Computed values

La2MnGe4 (Amm2) was studied in r2SCAN, where its highest magnetic moment on any atom equals 3.46 μB, its μ_0M_s equals 0.00 T, its Fermi-level spin polarization magnitude equals 0.0 % and its E(lowest non-FM order) − E(FM) equals -30 meV per magnetic atom.

Within HSEsol, Rb₂LiScP₂ (Ibam) is found to have a calculated bandgap energy of 2.03 eV.

Within PBE, BaPtSi₃ (I4mm) is found to have a net magnetic moment μ of 0.00 μB/atom.

Within PBE, LiFeF3 (P-1) is found to have a volumetric mass density of 3.58 g/cc and a cohesive energy of the solid of 4.32 eV/atom.

Within r2SCAN, Mg₂NiIr (Fm-3m) is found to have a net magnetic moment μ of 0.00 μB/atom.

Within r2SCAN+U, NiHfCl₆ (R-3) is found to have an absolute ratio of negative- to positive-Grüneisen mode contributions to thermal expansion at 300 K, calculated with r²SCAN+U of 0.0 %, a lowest eigenvalue α_min of the thermal expansion tensor (r2SCAN+U, T = 300 K) of 13.6 10⁻⁶/K and a maximum directional thermal expansion coefficient at 300 K (r2SCAN+U) of 24.8 10⁻⁶/K.

vacancy-ordered double perovskite Cs2PtCl6 (Fm-3m) was studied in r2SCAN, where its volume equals 30.7 A^3/atom. As measured, it has a volume of 29.35 Å³/atom (diffraction).

Within r2SCAN+rVV10, K₃O(NO₃) (R3m) is found to have a ΔEf of -1.15 eV/atom.

AgPdCrF6 (Cm) was studied in r2SCAN+U, where its ΔEf equals -2.07 eV/atom.

Within r2SCAN+rVV10, AgPd2Br5 (C2/c) is found to have a net magnetic moment μ of 0.00 μB/atom.

Cs₃AuSe (P4/nmm) was studied in r2SCAN+rVV10, where its net magnetic moment μ equals 0.00 μB/atom.

Within r2SCAN, Mn3Ru (I4/mmm) is found to have a ΔEf of -0.14 eV/atom.

Cl (Cmce) was studied in r2SCAN+rVV10, where its ΔEf equals -0.21 eV/atom.

Within a learned potential, on a structure that the potential relaxed and DFT didn't, LiPbBr₃ (R3c) is found to have a MLIP-relaxed volume (no DFT relaxation) of 28.30 A^3/atom, an energy of formation ΔEf from a machine-learned interatomic potential at the geometry optimized with that potential rather than DFT of -1.238 eV/atom and a ΔE_MLIP vs. competing phases (MLIP-relaxed, not DFT-relaxed) of 31 meV atom⁻¹.

Within r2SCAN+rVV10, YBiTe₃ (P2₁/m) is found to have a calculated bandgap energy of 1.24 eV.

Within DD-r2SCANH with spin-orbit coupling, BiZn2O2(PO4) (Pnma) is found to have a calculated bandgap energy of 5.39 eV.

LuAlO₃ (R3c) was studied in PBE, where its volume equals 10.4 A^3/atom.

Within PBEsol+DMFT at 600 K, paramagnetic, SrBiCrTcO6 (R3) (double counting: following, kelvin: 600) is found to have a DMFT-calculated electronic gap of the paramagnet of 1.9 eV, a maximum persistent local magnetic moment along one axis in the paramagnetic state (DMFT) of 2.9 μB and a largest equal-time local moment along one axis in DMFT of 3.04 μB.

MgV2Te2Se (Ama2) (transition: Néel) was studied in r2SCAN+rVV10 fit to orders, where its paramagnetic Curie temperature θp by total-energy mapping of magnetic orders equals -583 K, its magnon bandwidth W from a fit to the energies of magnetic configurations equals 115 meV and its spin-wave velocity (total-energy mapping) equals 44.4 km s⁻¹.

Within PBE, Mn₃B₂ (P4/mbm) is found to have a calculated bandgap energy of 0.00 eV.

Within r2SCAN+rVV10, KNaTe₂ (P6₃/mmc) is found to have a net magnetic moment μ of 0.00 μB/atom.

Within r2SCAN, LiAl(SO₄)₂ (C2) is found to have a ΔEf of -1.97 eV/atom.

FeO (I4₁md) was studied in r2SCAN+U, where its volumetric mass density equals 5.97 g/cc and its energy relative to competing phases equals 240 meV atom⁻¹. Experiment gives FeO (wüstite, NaCl type, Fm-3m) a density of 5.7 g/cm³ (iron-deficient Fe1-xO).

HgCd₃Te₄ (P-43m) was studied in a Pourbaix diagram (r2SCAN+rVV10, with tabulated energies of ions and oxides), where its highest atomic fraction in aqueous or gaseous species (excluding O and H atoms) at pH 1 over the potential range −0.7 to 0.7 V equals 100 %, its volume of oxygen-bearing solid products relative to the original volume at the maximum Pourbaix decomposition energy (pH 1, −0.7 to 0.7 V) equals 0.0 and its largest thermodynamic driving force for aqueous decomposition at pH 1 over the −0.7 to 0.7 V potential window equals 0.92 eV/atom.

NaCaP (F-43m) was studied in r2SCAN, where its volume equals 25.6 A^3/atom.

Within r2SCAN, BaSi₆N₈ (Imm2) is found to have a volume of 12.0 A^3/atom.

Within r2SCAN, La₂Au₂In (P4/mbm) is found to have a bulk modulus of 73 GPa.

Within r2SCAN, CsCeNb2O7 (P4/mmm) is found to have a calculated minimum vertical gap between the valence and conduction bands of 0.26 eV.

Within r2SCAN, HfRh2B2 (Cc) is found to have a calculated bandgap energy of 0.00 eV.

CaBi₃ (Fm-3m) was studied in r2SCAN, where its volumetric mass density equals 8.76 g/cc, its energy relative to competing phases equals 243 meV atom⁻¹, its cohesive energy of the solid equals 2.46 eV/atom and its N(EF) equals 0.54 per eV per atom.

Within r2SCAN with spin-orbit coupling, Tl3TaS4 (I-43m) is found to have a r2SCAN spin splitting at the valence band maximum of 5 meV, a r2SCAN-calculated Rashba SOC parameter α of the VB edge of 0.20 eV Å, a proportion of spin along one axis at the top of the valence band (r2SCAN meta-GGA) of 100 %, an overall single-axis fraction of the VBM spin texture (r2SCAN) of 33 % and a CBM split-off energy calculated with r²SCAN of 0.627 eV.

Within r2SCAN, ScTaReIr (F-43m) is found to have a volume of 16.3 A^3/atom.